GGA-PBEsol gives Cu1 Sr1 (space group R$\bar{3}$m, #166) (-1% strain applied along the [0001] axis) a min. optical phonon freq. at Γ (imag. as negative) of 72.46 cm⁻¹.

DFT-LDA predicts that In2 S1 Y2 (space group R$\bar{3}$m, #166) (ε$_{biax}$ = -1% in the (0001) plane) has a theoretical VBM–CBM gap of 0.00 eV.

HSE predicts that Se3 Si1 Tl2 (space group P$\bar{1}$, #2) (ε$_{biax}$ = -1.6% in the (001) plane) has a theoretical direct band gap of 2.488 eV, a ΔE vs. the undeformed cell of 1.103 meV per atom and an average in-plane stress (tensile positive) of -0.343 GPa.

r²SCAN gives ordered AlP$_{0.875}$As$_{0.125}$ (space group P3m1, #156) a hole effective mass (harmonic mean over directions) of 0.435 mₑ.

r²SCAN+D3(BJ) predicts that AsSI (arsenic sulfoiodide) (space group P3m1, #156) has a V/N of 26.7 Å3/atom.

GGA-PBEsol gives KRbAl2O4 (space group I-4) a bulk modulus of 72 GPa.

r²SCAN+D4 predicts that Mg$_{3}$N$_{2}$ (magnesium nitride) (space group R$\bar{3}$c, #167) has an average electronic part of the relative permittivity of 5.369 and a n$_{avg}$ (long-wavelength limit, mean over directions) of 2.317. When Mg3N2 (Ia-3) is measured, the refractive index is 2.3 (film, at 886 nm, spectroscopic ellipsometry).

r²SCAN gives Ag1 Pt1 Ti1 (space group P4/nmm, #129) an electronic DOS in a window of about ±0.2 eV centered on the Fermi energy of 0.417 states/eV per atom.

DFT-LDA predicts that CuInTe2 (space group R3m) has an electronic DOS in a window of about ±0.2 eV centered on the Fermi energy of 0.152 states/eV per atom and an average Fermi velocity of 3.885 10⁵ m/s.

r²SCAN+SOC predicts that Pt1 Rh2 Ru1 (space group I$\bar{4}$m2, #119) has an electronic DOS in a window of about ±0.2 eV centered on the Fermi energy of 1.161 states/eV per atom and an average Fermi velocity of 4.341 10⁵ m/s.

r²SCAN gives NaCdPO$_{4}$ (sodium cadmium phosphate) (space group I$\bar{4}$, #82) a lattice parameter a of 5.319 angstrom, a cell parameter along the c axis of 7.623 angstrom, a density of 3.548 g cm⁻³ and a mean nearest-neighbor separation of 1.741 angstrom.

HSE predicts that B2 Fe1 Pt3 (space group Fmm2, #42) has an electronic DOS in a window of about ±0.2 eV centered on the Fermi energy of 0.298 states/eV per atom, a spin polarization P close to the Fermi level of -38.27 % and a highest spin magnetic moment among all atomic sites of 3.408 μB.

SCAN predicts that C1 Ca1 N1 Pt1 (space group P4/nmm, #129) has a V/N of 12.9 Å3/atom.

vdW-DF3-opt2 predicts that Hg1 Pb2 Sn1 Te4 (space group P4mm, #99) has an electronic DOS in a window of about ±0.2 eV centered on the Fermi energy of 0.341 states/eV per atom.

HSE gives ZnMn2SnO6 (space group R3) a total magnetic moment per atom of 0.80 μB/atom.

r²SCAN gives ordered HgS$_{0.6}$Te$_{0.4}$ (space group R3m, #160) a min. optical phonon freq. at Γ (imag. as negative) of 13.91 cm⁻¹.

MACE-MPA-0 (machine-learned potential) gives Hg1 S3 Zn2 (space group I2$_{1}$2$_{1}$2$_{1}$, #24) a V/N of 20.1 Å3/atom.

SCAN+rVV10 predicts that HfZrTi8Mn2 (space group P-1) (remark: doubtful: it includes the strain energy of another functional's geometry) has an E$_{form}$ of -0.05 eV/atom.

r²SCAN predicts that Ba1 Ca6 K1 La3 Sr1 (space group I4mm, #107) has an E$_{form}$ of 0.12 eV/atom.

GGA-PBEsol gives CdPtSn (space group F-43m) a θ$_{D}$ from elastic constants of 185.3 K.

DD-r²SCANH gives Sn2Ge2S2TeSe (space group Pm) a theoretical VBM–CBM gap of 1.24 eV.

r²SCAN gives Ga1 In3 N2 Sb2 (space group C2/m, #12) a min. optical phonon freq. at Γ (imag. as negative) of -131.3 cm⁻¹.

r²SCAN predicts that Ta2O5 (space group Cmmm) has a longest center-to-vertex distance in the O coordination polyhedron of 2.205 angstrom.

N12-SX predicts that WMoS4 (space group P-6m2) (+4.5% biaxial strain in the (0001) plane) has a theoretical direct band gap of 1.413 eV. Experiment gives unstrained WMoS4 (alloy, P63/mmc) a smallest direct gap of 1.92 eV (80 K, reflectance).

BEEF-vdW predicts that ordered Hg$_{0.25}$Cd$_{0.75}$O (space group Pmmm, #47) (+1.5% strain applied along the [010] axis) has a min. optical phonon freq. at Γ (imag. as negative) of 70.04 cm⁻¹.

SG4 predicts that N2 Zn2 Zr1 (space group P$\bar{3}$m1, #164) has a min. optical phonon freq. at Γ (imag. as negative) of 64.26 cm⁻¹.

r²SCAN+SOC predicts that Ge6 Ta1 V2 (space group C222, #21) (lattice fixed to that of TaNb$_{2}$Ge$_{6}$) has an electronic DOS in a window of about ±0.2 eV centered on the Fermi energy of 0.504 states/eV per atom.

r²SCAN predicts that ordered Ba$_{0.5}$Sr$_{0.5}$Te (space group R$\bar{3}$m, #166) (+3% strain applied along the [11$\bar{2}$0] axis) has an ε$_{s}$ of 11.3.

GGA-PBEsol predicts that Mo2Cu (space group I4/mmm) has an elastic stiffness coefficient c$_{13}$ of 168.8 GPa, an elastic stiffness coefficient c$_{33}$ of 328.1 GPa, an elastic stiffness coefficient c$_{44}$ of 51.76 GPa, a free-carrier plasma energy averaged over all directions of 4.757 eV, an in-plane Drude plasma frequency of 4.654 eV and an ω$_{p}$ ∥ c of 4.958 eV.

DD-PBE0+SOC gives SrV$_{2}$O$_{6}$ (strontium metavanadate) (space group C2/m, #12) a theoretical VBM–CBM gap of 5.71 eV.

GGA-PBEsol gives Mg3ZnSeTe3 (space group R3m) a θ$_{D}$ from elastic constants of 200.6 K.

SevenNet-l3i5 (machine-learned potential) predicts that Mg2 Ni1 (space group C2/m, #12) has a V/N of 16.9 Å3/atom. Experiment gives Mg2 Ni1 (P6222) a volume of 17.17 Å³/atom (diffraction).